DFT results

revPBE+D3 gives Heusler Ni₂NbGa (Fm3̄m) a volume of 12.8 Å³/atom.

Experimentally, MnP4 (P-1) has a volume of 14.61 Å³/atom (diffraction). PBE0 gives 2-MnP₄ a volume of 14.2 Å³/atom.

In the lab, Rb2CuCl4 (Cmce) shows a volume of 28.70 Å³/atom (diffraction). r²SCANh gives orthorhombic Rb₂CuCl₄ (Cmce) a volume of 28.6 Å³/atom.

As measured, CsAuI3 (I4/mmm) has a volume of 41.49 Å³/atom (297 K, diffraction). optB86b-vdW predicts that mixed-valence perovskite CsAuI₃ has a volume of 40.4 Å³/atom.

r2SCAN predicts that Laves phase CsBi₂ has a volume of 39.0 Å³/atom.

Experimentally, HoPt3 (Pm-3m) has a volume of 16.78 Å³/atom (diffraction). PBE+D3 predicts that HoPt3 (Pm-3m) has a volume of 16.7 Å³/atom.

As measured, TlGaTe2 (I4/mcm) has a volume of 30.48 Å³/atom (diffraction). LAK gives tetragonal TlGaTe₂ (I4/mcm) a volume of 35.0 Å³/atom.

Experimentally, RbTiO(PO4) (Pna21) has a volume of 13.91 Å³/atom (293 K, diffraction). LAK gives RbTiO(PO4) (Pna21) a volume of 14.1 Å³/atom.